DFT results

trigonal Ga2AlN3 (space group P3m1) (-1.5% uniaxial strain parallel to [0001]) was studied in rVV10, where its computed band gap equals 2.1 eV. Experimentally, Ga2AlN3 (alloy, P63mc) has a band gap of 4.09 eV (film, photoluminescence peak).
orthorhombic WSnSSe3 (space group Pmn21) was studied in r²SCAN+rVV10, where its density equals 6.830 g/cm³, its mean distance to the nearest neighbour equals 2.534 Å, its lattice constant a equals 3.417 Å, its lattice constant b equals 6.554 Å, its lattice constant c equals 12.41 Å and its mean distance from the Sn site to its 6 nearest neighbours equals 2.783 Å.
VCu2 (space group Cmcm) was studied in PBEsol, where its density equals 8.267 g/cm³, its mean distance to the nearest neighbour equals 2.502 Å, its lattice constant a equals 7.578 Å, its lattice constant b equals 4.519 Å, its lattice constant c equals 4.177 Å and its mean distance from the Cu site to its 10 nearest neighbours equals 2.555 Å.
Within r²SCAN, monoclinic Si3GeC6 (space group Cm) ((100) in-plane biaxial strain of +0.75%) is found to have a volume of 10 Å³ per atom.